Simulation summary

MgAuGa intermetallic in F-43m; HISS; volume 20.0 Å³ per atom [lab value: MgAuGa (P-62m): volume 17.62 Å³/atom (296 K, diffraction)]
MgYZnGa intermetallic in F-43m; BEEF-vdW; volume 20.6 Å³ per atom
MgCuO2 (magnesium copper oxide) in Cmme; HSE06; volume 9.5 Å³ per atom
Hf2SnVO8 (hafnium tin vanadium oxide) in Cmm2; revPBE0; volume 11.8 Å³ per atom
NbMoGe2 (niobium molybdenum germanide) in Imm2; PBEsol; volume 16.6 Å³ per atom
Al8P7As in R3m; r2SCAN; volume 20.8 Å³ per atom
PdSi (palladium silicide) in P4/nmm; TM; volume 13.9 Å³ per atom [lab value: PdSi (Pnma): volume 14.65 Å³/atom (diffraction)]
Cs4TeSeS4 in Cm; r2SCAN; volume 36.6 Å³ per atom
Ir4N in Pm-3m; r2SCAN; volume 13.2 Å³ per atom
ScYTa2O8 in P2; r2SCAN+rVV10; volume 12.0 Å³ per atom
Sc6Ag4AlIn intermetallic in I4/mmm; PBEsol; volume 19.7 Å³ per atom
B5PAs3Sb in R3m; PET-OMat-S (machine-learned potential); volume 14.4 Å³ per atom
CoB2 (cobalt boride) in Pmmn; PBEsol; volume 7.6 Å³ per atom
ScInN2 (scandium indium nitride) in Pmn2_1; PBEsol; volume 14.7 Å³ per atom
MgHfNi4 intermetallic in F-43m; rMS-RPBEl; volume 13.0 Å³ per atom
YNi3Au2 intermetallic in P6/mmm; HSE06; volume 16.0 Å³ per atom